Calculated properties

compound; symmetry; case; expt.; method; remark; volume [Å³/atom]
HfSn4S4Se6; P3m1; +2% biaxial strain in the (0001) plane; -; r2SCAN+D3(BJ); -; 25.4
BaBiO6P; P312; -; -; hybrid DFT (HSE06); -; 14.5
La3In2Ga; P-3m1; -0.8% biaxial strain in the (11-20) plane; -; MACE-MPA-0 (machine-learned potential); -; 29.3
S2Se2SnTi; C2/m; -; -; rVV10; -; 23.4
NiSc3Zn2; P-3m1; -; -; DFT (r2SCAN); -; 17.5
MnIr2Al3; P4/mmm; -1.2% biaxial strain in the (110) plane; -; DFT (r2SCAN); doubtful; 13.3
In4Sb2SeSn; I-42m; -; -; MACE-MPA-0 (machine-learned potential); -; 34.7
K3AlP2; C2/c; -; K3AlP2 (P-1): volume 29.67 Å³/atom (diffraction); hybrid DFT (HSE06); -; 37.6
Au2InSn; Pm; Pm order with 100% unlike pairs; -; DFT (PBEsol); -; 22.4
Ag2BaO3SeSi; Cmm2; +2% biaxial strain in the (100) plane; -; DFT (PBEsol); -; 17.9
Al3In4N2Sb5; R3m; -; -; DFT (PBEsol); -; 26.3
HfPt; Pmma; -; HfPt (Pm-3m): volume 16.85 Å³/atom (diffraction); PET-OMat-S (machine-learned potential); -; 18.4
CdCu4Zr; F-43m; -; -; DFT (PBEsol); -; 14.0
I2OSe; Pmmn; -; -; rev-vdW-DF2; -; 29.8
rocksaline MgMoN2; -; +1% uniaxial strain along [11-20]; unstrained MgMoN2 (P63/mmc): volume 9.68 Å³/atom (298 K, diffraction); DFT (PBEsol); -; 9.6
Br6K2LiSc; P4/mcc; -; -; DFT (r2SCAN); -; 29.9